Calculations on the (110) surface plane of Fe-Co-Ag compound Fe2CoAg (#47) (film 8.6 angstroms in thickness) with PBEsol yield a net spin moment of 1.84 μB/atom.
With HSE06@PBE, we obtain for a (001) thin film of strontium palladium oxide Sr2PdO3 (~13 Å thick) an electron affinity (EA) of 2.05 eV.
With PBE, we obtain for bcc vanadium a density of states N(E) averaged over approximately EF ± 0.4 eV of 1.633 states/eV per atom, a direction-averaged Drude plasma frequency of 8.070 eV and a product of resistivity and electron mean free path, averaged over directions of 3.500 10⁻¹⁶ Ω m². As measured, it has a plasma energy of 4.9 eV (295 K, Drude fit).
With PBE, we obtain for the Ga(Zn) defect in lithium zinc antimonide (#36) (1 out of 8) (remark: doubtful: it includes the strain energy of another functional's geometry) a substitution energy E_sub of 0.39 eV.
With PBE+D3(BJ), we obtain for a two-dimensional crystal of niobium diselenide (#166) (layer count 1) an E_f of -0.70 eV atom⁻¹.
With PBEsol, we obtain for Co4 Cu3 Fe1 Mn4 Ni4 (#107) (remark: doubtful: it includes the strain energy of another functional's geometry) a ΔE_mix vs. P4mm FeCoMnNi and P4mm CuCoMnNi of 3.005 meV per atom.
Calculations on the V(Ti)^{×} defect (next to 6 N) in C1 N4 Ti5 (#12) (30 atoms/cell) with WC yield a density of states N(E) averaged over approximately EF ± 0.4 eV of 0.310 states/eV per atom.
With LDA, we obtain for the barium zirconium lead oxide Ba4Zr3PbO12 (#229) a ρ of 6.950 g/cm³, an average nearest-neighbour interatomic distance of 2.246 Å, an a-axis length of 8.359 Å, a mean interatomic distance between zirconium and its 6 nearest neighbouring atoms of 2.076 Å and a mean interatomic distance between lead and its 6 nearest neighbouring atoms of 2.131 Å.
Calculations on a two-dimensional crystal of In1 S1 Sb1 Te2 (#160) (layer count 1) with PBEsol+D3 (remark: doubtful) yield an ionization energy of 5.32 eV.
Calculations on a neutral Se vacancy (site 3 of 6) in WZr3S2Se6 (P3m1) (36-atom cell, from the pure elements) with SevenNet-0 (machine-learned potential) (remark: doubtful: it includes the strain energy of another functional's geometry) yield a defect formation enthalpy ΔHf of 2.00 eV.
With r²SCAN, we obtain for the yttrium scandium aluminum nitride YSc2Al3N6 (#10) a harmonic mean of the directional hole effective masses of 0.346 m_e.
Calculations on Hf3TiC2N2 (P4mm) with PBE yield a density of states N(E) averaged over approximately EF ± 0.2 eV of 0.248 states/eV per atom, a modulus of rigidity (Hill average) of 188.1 GPa, a Young's modulus (Voigt–Reuss–Hill average) of 449.3 GPa, a C11 of 487.8 GPa, a C12 of 140.9 GPa and a C13 of 103.8 GPa.
Calculations on CdMg4ZnSe6 (P3m1) with HSE03 yield a calculated energy gap of 2.50 eV.
Calculations on the V(Mg)^{×} defect (site 1 of 2) in ordered Mg0.8Zn0.2S (#12) (30 atoms/cell) with PBE yield an average nearest-neighbor outward relaxation at the defect site of 0.089 Å and a maximum change in position of a host atom of 0.135 Å.
With TPSS, we obtain for the titanium nickel silicide TiNiSi2 (#47) (+1.5% biaxial strain in the (010) plane, {110} in the parent tetragonal cell) a density of states N(E) averaged over approximately EF ± 0.4 eV of 0.511 states/eV per atom.
Calculations on RbKNiF6 (F-43m) with PBE yield a me* of 2.83 m_e.
Calculations on the C(i)^{×} defect in barium hexaboride (#166) ((111) biaxial strain ε = +3%, 28-atom cell, Ba-rich limit) with PBE (remark: doubtful: it includes the strain energy of another functional's geometry) yield a defect formation enthalpy ΔHf of 3.56 eV.
With PBEsol, we obtain for scandium aluminate(11-20) surface (#161) (film 10.2 angstroms in thickness) (remark: doubtful: it includes the strain energy of another functional's geometry) a specific surface energy of 1.67 J/m².
Calculations on the Ti(Nb) defect in C1 N1 Nb2 (#166) (12.5% Ti doping) with PBE yield a density of states N(E) averaged over approximately EF ± 0.4 eV of 0.330 states/eV per atom.
Calculations on the (010) surface plane of hafnium zirconium tungsten carbide Hf2ZrWC4 (#12) (film 4.8 angstroms in thickness) with PBEsol yield a workfunction of 3.73 eV.
With r²SCAN, we obtain for the bismuth aluminum ruthenium oxide Bi2AlRuO6 (#148) a largest atomic spin magnetic moment of 0.764 μB.
With MACE-MPA-0 (machine-learned potential), we obtain for the (110) surface plane of chromium telluride Cr3Te (#225) (film 4.2 angstroms in thickness) a specific surface energy of 0.58 J/m².
Calculations on Cl substituting for S in 2H-SnS2 (P-3m1) (under +1.6% of biaxial strain in the (0001) plane, 1 in 18) with r²SCAN+D3(BJ) yield a calculated largest energy gap near the Fermi level of 1.621 eV and a calculated energy separation between the highest filled and lowest empty states of 0.000 eV. Measurements on undoped SnS2 (hexagonal, P-3m1) find a band gap of 2.3 eV.
Calculations on a neutral C vacancy in Sc2BC2 (I4/mmm) (25-atom cell, from the pure elements) with PET-OMat-S (machine-learned potential) yield a defect formation enthalpy ΔHf of 1.71 eV.